V5Cr3 in P4/mmm / r²SCAN / energy of formation: 0.03 eV per atom
Be1 Se1 Te1 Zn1 in No. 160 / RPA@r2SCAN (remark: doubtful: it includes the strain energy of another functional's geometry) / energy of formation: -0.75 eV per atom
As2 Ba1 Nb2 O9 in No. 139 / vdW-DF (remark: doubtful: it includes the strain energy of another functional's geometry) / energy of formation: -2.23 eV per atom
Nb2 S4 Se2 W1 in No. 156 / r²SCAN (remark: doubtful: it includes the strain energy of another functional's geometry) / energy of formation: -0.97 eV per atom
Zr2PdSi2 in P4/mbm / PBEsol / energy of formation: -1.00 eV per atom
Ge1 Sb1 Sn1 in No. 164 / HSE06 (remark: doubtful: it includes the strain energy of another functional's geometry) / energy of formation: 0.15 eV per atom
ordered SnS1.5Se0.25Te0.25 in No. 156 / rev-vdW-DF2 / energy of formation: -0.41 eV per atom
Fe2Mn in C2/m / PBEsol / energy of formation: -0.02 eV per atom
Ag1 Zn5 in No. 65 / PBEsol+D3(BJ) (remark: doubtful: it includes the strain energy of another functional's geometry) / energy of formation: 0.01 eV per atom
Ag4 Cu1 Mo3 in No. 10 / PBEsol / energy of formation: 0.47 eV per atom
GaAlPBi in Pmn21 / HSE06 (remark: doubtful: it includes the strain energy of another functional's geometry) / energy of formation: -0.18 eV per atom
Ag3P in Pm-3m / r²SCAN / energy of formation: 0.22 eV per atom
Al2 C1 N1 O1 Sc1 in No. 166 / LDA (remark: doubtful: it includes the strain energy of another functional's geometry) / energy of formation: -1.93 eV per atom
Mo2NiCuAl4 in Amm2 / r²SCAN / energy of formation: -0.25 eV per atom
Co7 Hf1 in No. 187 / HSE06 (remark: doubtful: it relaxed to a cell whose proportions differ from the given one's by over 8%) / energy of formation: -0.06 eV per atom
Br1 Ca1 O6 Rh1 in No. 149 / MS2 / energy of formation: -1.00 eV per atom
Ga3 Ge1 Sr4 in No. 25 / vdW-DF2 (remark: doubtful: it includes the strain energy of another functional's geometry) / energy of formation: -0.56 eV per atom
Mn1 Sb2 Ti6 in No. 189 / r²SCAN (remark: doubtful: it includes the strain energy of another functional's geometry) / energy of formation: -0.36 eV per atom
Ba2 O2 Pb1 S2 in No. 11 / PBEsol / energy of formation: -1.65 eV per atom
C1 Mo1 Si2 Ti1 Y2 in No. 8 / r2SCAN+rVV10 / energy of formation: -0.73 eV per atom
Ga6 Mg1 Zr1 in No. 12, C2/m-ordered / HSE06 (remark: doubtful: it includes the strain energy of another functional's geometry) / energy of formation: -0.27 eV per atom
ilmenite-type magnesium metastannate / r2SCAN+rVV10 (remark: doubtful: it includes the strain energy of another functional's geometry) / energy of formation: -2.46 eV per atom
Pb7S5Se2 in R-3m / PBEsol / energy of formation: -0.55 eV per atom
Pt3SeS3Te2 in P3m1 / SevenNet-l3i5 (machine-learned potential) (remark: doubtful: it includes the strain energy of another functional's geometry) / energy of formation: -0.30 eV per atom
Pt4 S4 Se6 Zr1 in No. 156 / r2SCAN+D3(BJ) / energy of formation: -0.71 eV per atom
KBaMo6Te6 in P-6 / PET-OMAD-S (machine-learned potential) / energy of formation: -0.54 eV per atom
La2MnCo3P4 in P-4m2 / HSE06 / energy of formation: -0.68 eV per atom
plutonium monosilicide (PuSi) in No. 62 / r²SCAN / energy of formation: -0.74 eV per atom
zirconium dialuminide (ZrAl2) in No. 180 / PET-OMat-S (machine-learned potential) / energy of formation: -0.16 eV per atom [measured: ZrAl2 (P63/mmc): formation enthalpy -162 kJ/mol, or -0.5597 eV/atom (Knudsen effusion)]
indium selenobromide (InSeBr) in No. 186 / LDA (remark: doubtful: it includes the strain energy of another functional's geometry) / energy of formation: -0.78 eV per atom
Cu1 Mn1 Sc2 Si4 in No. 38 / SevenNet-l3i5 (machine-learned potential) / energy of formation: -0.54 eV per atom
Fe3 Si1 U2 in No. 194 / PBEsol / energy of formation: -0.43 eV per atom